Simulation summary

When Co3Mn (P-6m2) is calculated with DFT-r2SCAN, the density of states within about 0.2 eV of the Fermi energy is 0.866 states/eV per atom, the mean magnitude of the group velocity on the Fermi surface is 2.694 10⁵ m/s, the DOS spin polarization near EF is -66.59 % and the maximum site-projected spin moment is 3.511 μ_B. In the lab, Co0.75Mn0.25 (alloy, Fm-3m) shows an ordered moment of 0.6 μB (for Co, average moment).
When neutral hydrogen in an interstitial position in BaNPd (P42/mmc) (24-atom cell) is calculated with DFT-HSE06, the density of states within about 0.4 eV of the Fermi energy is 0.350 states/eV per atom.
When ScNbCo2 (P4/mmm) is calculated with MGGAC, the magnetic moment is 0.5 μB per atom.
When GePb5Se6 (P-62m) is calculated with DFT-r2SCAN, the calculated energy gap is 0.2 eV.
When a (010) slab of As2CsInMg (C2/m) (8.8 Å film) is calculated with DFT-HSE06, the calculated energy gap is 1.2 eV.
When a (100) slab of Ca2Hf3O8 (C2/m) (5.2 Å film) is calculated with DFT (LDA), the ionization potential (IP) is 4.5 eV.
We ran rVV10 on vanadium ditelluride (P-6m2) and found that its density of states within about 0.4 eV of the Fermi energy is 0.620 states/eV per atom, its DOS spin polarization near EF is -12.28 % and its maximum site-projected spin moment is 1.017 μ_B.
We ran DFT-HSE06 on La5Tl3 (I4/mcm) and found that its calculated energy gap is 0.0 eV.
When a (100) slab of Au8Pd2Y (C2/m) (7.2 Å film) is calculated with WC (remark: doubtful), the density of states within about 0.2 eV of the Fermi energy is 0.410 states/eV per atom.
We ran WC on KP2Rh2 (I4/mmm) and found that its density of states within about 0.2 eV of the Fermi energy is 0.311 states/eV per atom.
We ran HSE12 on a neutral platinum vacancy (site 4 of 7) in Pt7Ru5 (Cm) (36-atom cell) and found that its density of states within about 0.4 eV of the Fermi energy is 0.639 states/eV per atom.
We ran AM05 on an antimony-for-germanium substitution (site 2 of 11) in Ge11Si5 (Cm) (4.55% Sb) and found that its calculated largest Eg near the Fermi energy is 0.380 eV and its calculated electronic gap between occupied and empty levels is 0.000 eV.
We ran MACE-MPA-0 (machine-learned potential) on an arsenic-for-nitrogen substitution (next to 1 Al and 3 In) in AlInN2 (R3m) (1 in 16) and found that its energy of substitution is 3.0 eV.
We ran r2SCAN+SOC on a germanium-for-tin substitution in Cs2SnTe4Zn (I-42m) (1 in 4) (remark: doubtful: it includes the strain energy of another functional's geometry) and found that its energy of substitution is 0.5 eV.
We ran PBEsol+D3(BJ) on AlKSe2 (C2/c) and found that its cell volume per atom is 27 Å^3/atom.
We ran HSE03 on a (110) slab of Ag2Ba2Ca3 (C2/m) (12.6 Å film) (remark: doubtful: it includes the strain energy of another functional's geometry) and found that its specific surface energy is 0.5 J/m².